First-principles data

Crystal; Symmetry; Case; Method; Remark; V/N [Å^3/atom]; expt.
TiVSi2; Immm; -; PET-MAD-S 1.6 (machine-learned potential); -; 13.6; -
ordered Mg0.5Zn0.5S; R3m; -; MACE-MPA-0 (machine-learned potential); -; 21.7; -
Sr3ZrHfTiO9; Amm2; at 12 GPa; PET-OMat-S (machine-learned potential); -; 12.8; -
Au4In7Sb; R3m; -; SevenNet-0 (machine-learned potential); -; 25.2; -
ordered Hf0.75Ti0.25O2; Cmmm; -; LDA; -; 11.5; -
In6MoO12; R-3; -; PET-OMAD-S (machine-learned potential); -; 12.3; -
MnFeCoNi; Pmm2; +0.8% [100] uniaxial strain; MEAM (force field); -; 11.5; -
ordered Si1.5Ge0.5C; P3m1; -; LDA; -; 13.4; -
TiVGe4; F222; +2% [010] uniaxial strain; r²SCAN; -; 15.4; -
wurtzite boron monoarsenide; -; -; MACE-MPA-0+D3(BJ) (machine-learned potential); -; 13.8; BAs (F-43m): volume = 13.63 Å³/atom (diffraction)
Al2Nb; Fddd; -; GGA-PBEsol; -; 16.8; -
ScPb2SbO6; Fm-3m; -; SevenNet-l3i5 (machine-learned potential); -; 13.7; -
AlB3N4; P-43m; +4.5% [111] uniaxial strain; SevenNet-0 (machine-learned potential); -; 7.3; -
CaZnO2; P3m1; -; r²SCAN; doubtful: the cell isn't fully relaxed; 14.7; -
Hf3Nb5N8; Fmm2; -; MACE-MPA-0 (machine-learned potential); -; 11.1; -
ordered Hg0.375Zn0.625Se; Pm; -; PET-MAD-S 1.6 (machine-learned potential); -; 25.2; -
NiPt; R-3m; -; EAM (force field); -; 12.7; -
r-BN; R3m; -; rVV10; -; 9.1; BN (F-43m): volume = 5.91 Å³/atom (diffraction)
PtNiSi2; Pmc21; biaxial ε_∥ = +2%, (010) plane; PET-OMat-S (machine-learned potential); -; 14.0; -
ordered AlAs0.75Sb0.25; Cm; -; SevenNet-l3i5+D3(BJ) (machine-learned potential); -; 24.5; -
ZrTa3C4; R-3m; -; SevenNet-l3i5 (machine-learned potential); -; 11.7; -
Cu (copper); Im-3m; at 9 GPa; GGA-PBEsol; -; 10.8; Cu (Fm-3m) at ambient pressure: volume = 11.81 Å³/atom (diffraction)
Ge6SeTe5; Cm; biaxial ε_∥ = +2%, (001) plane; SCAN; -; 26.8; -
Cu2O (dicopper oxide); Pn-3m; biaxial ε_∥ = +0.75%, (001) plane; rigid-ion Morse (force field); -; 13.0; unstrained Cu2O (Pn-3m): volume = 12.96 Å³/atom (diffraction)